{"formula": "NaBiSTe", "sg": "R3m", "xc": "HSE06 hybrid DFT", "calculated band gap [eV]": 2.02}
{"formula": "4BS (Pb5SO8)", "case": "biaxially strained by +2% in the (001) plane", "xc": "mTASK", "calculated band gap [eV]": 3.94}
{"formula": "Y4GaInN6", "sg": "C2/m", "xc": "evGW0@r²SCAN", "calculated band gap [eV]": 1.92}
{"formula": "PF3 (trifluorophosphine)", "sg": "P63", "case": "external pressure of 1 GPa", "xc": "DD-r²SCANH", "calculated band gap [eV]": 10.53}
{"formula": "TaCo5", "sg": "Cmmm", "case": "non-spin-polarized", "xc": "DFT (PBEsol)", "calculated band gap [eV]": 0.00}
{"formula": "β-zirconium", "xc": "LDA+SOC", "calculated band gap [eV]": 0.00, "measured": "band gap 0 eV (β (bcc), metallic, no gap)"}
{"formula": "Cr4HfSe8", "sg": "P-3m1", "xc": "DFT-LDA", "calculated band gap [eV]": 0.00}
{"formula": "URh2Ge2", "sg": "Fmmm", "xc": "DFT-LDA", "calculated band gap [eV]": 0.00, "measured": "URh2Ge2 (phase not stated): band gap 0 eV (a metal, no gap)"}
{"formula": "Tl2O (thallous oxide)", "sg": "R-3m", "case": "+1.5% uniaxial strain parallel to [11-20]", "xc": "HSE06+D3(BJ)", "calculated band gap [eV]": 0.98}
{"formula": "CsMg4SbAs2", "sg": "P4/mmm", "case": "biaxially strained by +1% in the (100) plane", "xc": "HSE06 hybrid DFT", "calculated band gap [eV]": 1.57}
{"formula": "K4Cd4As2BiSb", "sg": "I4mm", "case": "biaxially strained by -1.2% in the (110) plane", "xc": "HSE06 hybrid DFT", "calculated band gap [eV]": 0.56}
{"formula": "MgCrO3", "sg": "Cmcm", "xc": "HSE06 hybrid DFT", "remark": "doubtful", "calculated band gap [eV]": 2.19}
{"formula": "Rh", "sg": "Fm-3m", "case": "-1.2% uniaxial strain along [111]", "xc": "r2SCAN meta-GGA", "calculated band gap [eV]": 0.00, "measured": "unstrained Rh (Fm-3m): band gap 0 eV (a metal, no gap)"}
{"formula": "ZrTi7Au2Ag2", "sg": "I4mm", "case": "biaxially strained by +2.25% in the (001) plane", "xc": "BEEF-vdW", "calculated band gap [eV]": 0.00}
{"formula": "HfPd8", "sg": "I4/mmm", "case": "uniaxial strain ∥ [001]: +3%, transverse dimensions constant", "xc": "HSE06 hybrid DFT", "calculated band gap [eV]": 0.00}
{"formula": "SnGeSe2", "sg": "Pm", "case": "-0.75% uniaxial strain along [010]", "xc": "HSE06@PBE", "calculated band gap [eV]": 1.01}
{"formula": "LuSe2", "sg": "Pma2", "xc": "r2SCAN meta-GGA", "calculated band gap [eV]": 0.27}
{"formula": "Cr6WSi", "sg": "Pm-3", "xc": "HSE06 hybrid DFT", "calculated band gap [eV]": 0.00}
{"formula": "LiTaF6 (lithium hexafluorotantalate)", "sg": "P42/mcm", "xc": "HSE06 hybrid DFT", "calculated band gap [eV]": 8.12}
{"formula": "γ-tungsten(VI) oxide", "case": "biaxially strained by +1% in the (010) plane", "xc": "DD-RSH-CAM+SOC", "calculated band gap [eV]": 3.25, "measured": "unstrained WO3 (monoclinic I (γ), P21/c): band gap 2.71 eV (quasi-cubic-like crystals, nearly equal {002}, {200}, {020} facets)"}
{"formula": "PbGeAs2", "sg": "I-42d", "case": "external pressure of 2 GPa", "xc": "HSE06 hybrid DFT", "calculated band gap [eV]": 0.19}
{"formula": "C20H8S2", "sg": "P21/c", "case": "external pressure of 1.5 GPa", "xc": "HSE06+D3(BJ)", "calculated band gap [eV]": 2.43}
{"formula": "Cu3BS4", "sg": "I-42m", "xc": "HSE06 hybrid DFT", "calculated band gap [eV]": 0.00}
{"formula": "monoclinic aluminium niobate", "xc": "evGW0@PBEsol", "calculated band gap [eV]": 6.21}
{"formula": "SrTaNO2", "sg": "Ima2", "case": "-4.5% (001) biaxial strain, out-of-plane dimension fixed", "xc": "HSE06 hybrid DFT", "calculated band gap [eV]": 1.94, "measured": "unstrained SrTaNO2 (perovskite, I4/mcm): band gap 2.2 eV"}
{"formula": "Mo2S2SeTe", "case": "2D sheet, isotropic in-plane strain of +2.4%", "xc": "r2SCAN meta-GGA", "calculated band gap [eV]": 1.03}
{"formula": "MgZn3Se2Te2", "sg": "Cmm2", "xc": "HSE06 hybrid DFT", "calculated band gap [eV]": 2.06}
{"formula": "CaCoRuGe2", "sg": "C2", "xc": "rev-vdW-DF2", "calculated band gap [eV]": 0.00}
{"formula": "H-phase Ti2AlC", "case": "-2% uniaxial strain parallel to [1-100]", "xc": "r2SCAN meta-GGA", "calculated band gap [eV]": 0.00, "measured": "unstrained Ti2AlC (MAX phase, P63/mmc): band gap 0 eV (a metal, no gap)"}
{"formula": "C2H6S2", "sg": "P212121", "case": "+4.5% shear strain between [100] and [010]", "xc": "rVV10", "calculated band gap [eV]": 3.85}
{"formula": "TlSe-type InGaSe2", "case": "biaxially strained by +3.6% in the (001) plane", "xc": "r²SCAN+rVV10", "remark": "doubtful: the gap is so narrow that the bands may be crossed or inverted", "calculated band gap [eV]": 0.02}
{"formula": "BaIrPb", "sg": "P4/nmm", "case": "external pressure of 6 GPa", "xc": "PBEsol+SOC", "calculated band gap [eV]": 0.00}